DFT results

At the GW (G₀W₀@r²SCAN) level, neutral titanium on the zirconium site in Sn2TiZr2Se10 in No. 12 (30-atom host supercell) shows a calculated largest eigenvalue gap in the neighborhood of the Fermi level of 0.812 eV and a calculated energy gap between occupied and unoccupied states of 0.812 eV. According to HSE06 hybrid DFT, Hg substituting for In (site 2 of 4) in In4AlP2As3 in P1 (1 in 12) has a calculated largest eigenvalue gap in the neighborhood of the Fermi level of 1.008 eV and a calculated energy gap between occupied and unoccupied states of 0.000 eV. According to DFT (PBEsol), a neutral indium monovacancy (site 8 of 8) in a sheet of In4Se3S (32-atom host supercell) (remark: doubtful: the cells may differ in a second way, such as a distortion that only some of them made, so their differences needn't come from the stated change) has a calculated largest eigenvalue gap in the neighborhood of the Fermi level of 1.211 eV. According to HSE06 hybrid DFT, a sulfur-for-oxygen substitution (next to 1 Hf, 2 La and 1 Sr) in HfLa2SrO6 in No. 146 (1 in every 18 substituted) has a calculated largest eigenvalue gap in the neighborhood of the Fermi level of 4.924 eV and a calculated energy gap between occupied and unoccupied states of 4.924 eV. At the TASK level, a nitrogen-for-oxygen substitution in ReOCl4 in No. 79 (1 in every 5 substituted) (remark: doubtful) shows a calculated largest eigenvalue gap in the neighborhood of the Fermi level of 0.594 eV. According to mBEEF, a carbon-for-oxygen substitution (site 2 of 4) in Ga4CaO7 in No. 15 (7.14% C doping) has a calculated largest eigenvalue gap in the neighborhood of the Fermi level of 2.297 eV and a calculated energy gap between occupied and unoccupied states of 2.297 eV. At the HSE06 hybrid DFT level, a neutral Y vacancy in SrYCuS3 in P21/m (36-atom cell) shows a calculated largest eigenvalue gap in the neighborhood of the Fermi level of 1.924 eV and a calculated energy gap between occupied and unoccupied states of 0.000 eV. According to DFT (PBEsol), K2Se5 in C2/m has a calculated largest eigenvalue gap in the neighborhood of the Fermi level of 0.472 eV and a calculated energy gap between occupied and unoccupied states of 0.472 eV. At the N12-SX level, neutral zinc on the mercury site (site 1 of 2) in Zn2HgS3 in No. 146 (24-atom host supercell) shows a calculated largest eigenvalue gap in the neighborhood of the Fermi level of 2.273 eV and a calculated energy gap between occupied and unoccupied states of 2.273 eV. According to DD-r²SCANH, SnTl2MgTe4 in No. 121 has a calculated largest eigenvalue gap in the neighborhood of the Fermi level of 1.368 eV and a calculated energy gap between occupied and unoccupied states of 1.368 eV. According to HSE06+D3(BJ), HfSn3S4Se4 in P3m1 has a calculated largest eigenvalue gap in the neighborhood of the Fermi level of 1.370 eV and a calculated energy gap between occupied and unoccupied states of 1.370 eV. At the r2SCAN meta-GGA level, Cd5SSe3Te in No. 8 shows a calculated largest eigenvalue gap in the neighborhood of the Fermi level of 0.397 eV and a calculated energy gap between occupied and unoccupied states of 0.397 eV. According to N12, a bromine-for-chlorine substitution (site 2 of 2) in Pb2AgLiCl6 in No. 146 (1 in every 18 substituted) has a calculated largest eigenvalue gap in the neighborhood of the Fermi level of 3.490 eV and a calculated energy gap between occupied and unoccupied states of 3.490 eV. At the HSE06 hybrid DFT level, a selenium-for-sulfur substitution (next to 1 Cd and 3 Hg) in Hg6CdMgS8 in No. 111 (1 in every 16 substituted) shows a calculated largest eigenvalue gap in the neighborhood of the Fermi level of 1.000 eV and a calculated energy gap between occupied and unoccupied states of 1.000 eV. At the HSE06 hybrid DFT level, a titanium-for-magnesium substitution in MgO2 in No. 205 (1 in every 16 substituted) shows a calculated largest eigenvalue gap in the neighborhood of the Fermi level of 3.661 eV, a calculated energy gap between occupied and unoccupied states of 2.632 eV, a total magnetic moment per cell of 2 Bohr magnetons and a largest local magnetic moment (spin contribution) of 1.277 Bohr magnetons. Experimentally, MgO2 (Pa-3) has an optical gap of 4.41 eV (nanostructure, UV-Vis absorption). According to r²SCAN+D3(BJ)-ATM, AlIn2Sb3 in No. 8 has a calculated largest eigenvalue gap in the neighborhood of the Fermi level of 0.631 eV and a calculated energy gap between occupied and unoccupied states of 0.631 eV.